Calculated properties

Compound & Symmetry & Case & Theory & Remark & Result & measured \\
\hline
Mg4ZnO5 & R-3m & -1.5% biaxial strain in the (10-10) plane & GGA-PBE & - & hole effective mass (harmonic mean over directions) 1.294 m0; E_strain 4.767 meV atom⁻¹; mean biaxial stress (tension positive) -5.381 GPa & - \\
geikielite (MgTiO3) & R-3 & - & HSE06+D3(BJ) & - & theoretical band gap 5.3 eV & band gap 3.7 eV (geikielite) \\
1T-SnSe2 & No. 164 & - & r²SCAN+rVV10 & - & theoretical band gap 0.9 eV & band gap 1.0 eV \\
CoZnOSe & No. 156 & - & GGA-PBEsol & - & bulk modulus B 86 GPa & - \\
CO2 & No. 180 & - & HSE06 hybrid DFT & - & theoretical band gap 8.6 eV & - \\
BiSbSe2Te & - & two-dimensional (2D) nanosheet & GGA-PBE & - & theoretical band gap 0.8 eV & - \\
GeSi2O6 & No. 21 & [001] axis strained uniaxially by +0.5% & GLLB-SC & doubtful & hole effective mass (harmonic mean over directions) 3.377 m0 & - \\
FeNiSi2 & No. 4 & -1.5% (001) biaxial strain & DFT-LDA & - & E_strain 6.565 meV atom⁻¹; mean biaxial stress (tension positive) -6.821 GPa & - \\
CdSn3O4 & No. 99 & - & MACE-MPA-0+D3(BJ) (machine-learned potential) & - & cell volume per atom 18 Å3/atom & - \\
B3 HfN & - & -2.4% (001) biaxial strain & PW91 & - & theoretical band gap 0.0 eV & unstrained HfN (Fm-3m): band gap 0 eV (a metal, no gap) \\
NaCrO2 & No. 12 & 12 GPa & GGA-PBEsol & - & cell volume per atom 9 Å3/atom & - \\
TiReSe4 & No. 187 & - & PBE+D3(BJ) & - & formation enthalpy -0.6 eV/atom & - \\
LuCoGa5 & No. 123 & [001] axis strained uniaxially by -3% & GGA-PBE & - & lattice parameter a 4.234 Å; lattice parameter c 6.549 Å; crystal density 8.238 g/cm3; avg. NN distance rNN 2.596 Å; min. Co–1NN distance 2.468 Å; maximum first-shell Co–neighbour separation r_max 2.468 Å & unstrained LuCoGa5 (HoCoGa5-type tetragonal, P4/mmm): a = 4.184, c = 6.718 Å (single crystal) \\
TaNbC2 & No. 12 & [001] axis strained uniaxially by +0.8% & r2SCAN meta-GGA & - & lattice parameter a 10.47 Å; lattice parameter b 3.158 Å; lattice parameter c 5.529 Å; crystal density 11.00 g/cm3; avg. NN distance rNN 2.231 Å; min. Ta–1NN distance 2.222 Å & - \\
Na2MnO3 & No. 12 & - & PBE+U & - & lattice parameter a 5.288 Å; lattice parameter b 9.165 Å; lattice parameter c 5.690 Å; conventional unit-cell parameter β 108.6 deg & - \\
CuSe2O5 & No. 15 & +1.5% (010) biaxial strain, out-of-plane dimension fixed & r²SCAN+D3(BJ) & not the ground state; doubtful & highest spin magnetic moment among all atomic sites 0.647 μ_B; E_strain 0.537 meV atom⁻¹ & unstrained CuSe2O5 (monoclinic, C2/c): ordered moment 0.52 μB (single crystal, for Cu, 6 K, single-crystal neutron diffraction) \\
Bi4Sb2Te5Se & P3m1 & - & SevenNet-0+D3(BJ) (machine-learned potential) & - & bulk modulus B 41 GPa & - \\
CdSnPSb & No. 160 & 6 GPa & GGA-PBEsol & - & density of states within about 0.2 eV of the Fermi energy 0.380 states/eV per atom & - \\
Ta4MoS10 & - & two-dimensional (2D) nanosheet, +3.2% in-plane biaxial strain & r2SCAN meta-GGA & - & density of states within about 0.2 eV of the Fermi energy 0.464 states/eV per atom; E_strain 32.11 meV atom⁻¹; mean in-plane 2D stress (positive = tensile) 4.773 N/m & - \\
Ba2GaTaO6 & No. 123 & +2.4% (100) biaxial strain & MACE-MPA-0 (machine-learned potential) & without LO-TO splitting & highest Γ-point phonon frequency 645 cm-1 & - \\
delta-MoN & P63mc & - & GGA-PBE & doubtful: it includes the strain energy of another functional's geometry & formation enthalpy -0.5 eV/atom & MoN (phase not stated): formation enthalpy -70 kJ/mol \\
CoNiSi4 & No. 166 & +1% (0001) biaxial strain & PET-OMat-S (machine-learned potential) & - & E_strain 1.850 meV atom⁻¹; mean biaxial stress (tension positive) 2.307 GPa & - \\
příbramite (CuSbSe2) & - & +1.5% (001) biaxial strain & GGA-PBEsol & - & electron effective mass m* 0.34 m0 & - \\
Pb4Sn2Ta2O13 & No. 44 & - & GGA-PBE & - & electron effective mass m* 0.32 m0 & - \\